First-principles data

PBEsol run on LaAuAs (I41md) finished: N(E) within ~0.2 eV of EF = 0.574 states/eV per atom
PBEsol run on triclinic BiCuAg₂O₄ (P1) finished: N(E) within ~0.2 eV of EF = 0.662 states/eV per atom
evGW0@r2SCAN run on InGa2BP4 (R3m) finished: theoretical band gap Eg = 1.0 eV
rVV10 run on D022 vanadium trialuminide, +4.5% shear strain between [100] and [001] finished: N(E) within ~0.2 eV of EF = 0.253 states/eV per atom, average Fermi velocity = 1.975 10⁵ m/s, total energy per atom referenced to zero strain = 9.876 meV atom⁻¹, shear stress τ = 4.785 GPa
evGW0@r2SCAN run on tetragonal zinc gallium selenide (ZnGa₂Se₄) (P4̄2m) finished: theoretical Eg (direct) = 2.521 eV [observed: ZnGa2Se4 (defective stannite, I-42m): band gap 2.44 eV (single crystal, 0 K, temperature-dependent optical absorption)]
r²SCAN run on tetragonal InAu₂Pt (I4̄m2) finished: ρ(300 K) = 11 micro-ohm cm
LDA run on rhombohedral zinc silicon nitride (ZnSiN₂) (R3̄m) finished: Debye temperature from elastic constants = 800.8 K
r²SCAN run on tetragonal AlCd₂LiSe₄ (I4̄), at 2 GPa finished: cell volume per atom = 25 Å^3/atom
r²SCAN run on monoclinic SnCdPAs (Cc) finished: E_form = -0.2 eV atom⁻¹
r²SCAN run on BeZn5Te6 (P3m1) finished: cell volume per atom = 28 Å^3/atom
optB88-vdW run on tetragonal Hf₃Se₂ (I4/mmm), +0.5% uniaxial strain along [110] finished: N(E) within ~0.2 eV of EF = 0.327 states/eV per atom
r²SCAN run on Cs2Li3At5 (C2/m), +2.4% biaxial strain in the (100) plane finished: cell volume per atom = 44 Å^3/atom
r²SCAN run on orthorhombic MoV₅ (Cmmm) finished: theoretical band gap Eg = 0.0 eV
EAM (force field) run on cubic PdPtTi₆ (Pm3̄) finished: lowest ω_opt(Γ) (< 0 if imaginary) = 76.14 cm-1
r²SCAN run on H₄NF-III finished: static k value = 8
SevenNet-0 (machine-learned potential) run on TiMo (Amm2) finished: cell volume per atom = 16 Å^3/atom
RPA@r2SCAN run on CdPt5As (P4/mmm) finished: E_form = -0.3 eV atom⁻¹
r²SCAN run on In2GaSbAs2 (I-4m2) finished: E_form = -0.3 eV atom⁻¹
N12 run on orthorhombic NH₄At (Imm2), +2% biaxial strain in the (001) plane, other dimensions held finished: total energy per atom referenced to zero strain = 0.247 meV atom⁻¹, ⟨σ∥⟩ (tension positive) = 0.363 GPa
mBEEF run on rhombohedral HfMnO₃ (R3̄) (remark: doubtful: it includes the strain energy of another functional's geometry) finished: E_form = -3.0 eV atom⁻¹
PBEsol run on monoclinic ordered Ba₀.₇₅Sr₀.₂₅ZnO₂ (Pm) (remark: doubtful) finished: hole effective mass (harmonic mean over directions) = 1.549 m_0
PBEsol+DMFT run on LaYPd2 (Fm-3m) finished: largest long-lived d-shell local moment in the paramagnetic state = 0.015 μ_B, largest instantaneous d-shell magnetic moment = 0.740 μ_B, quasiparticle mass enhancement factor m*/mb = 1.008
PET-OMAD-S (machine-learned potential) run on Ca4PbTe5 (I4/mmm) finished: single-crystal elastic constant C44 = 15.57 GPa, Poisson's ratio from the Hill-averaged bulk and shear moduli = 0.253, isotropic aggregate VP = 3.711 km/s, polycrystalline shear wave velocity = 2.134 km/s, Debye temperature from elastic constants = 222.9 K
SG4 run on hexagonal ordered ScTe₀.₅Se₀.₅ (P6̄m2), +1.5% uniaxial strain along [0001] finished: cell volume per atom = 22 Å^3/atom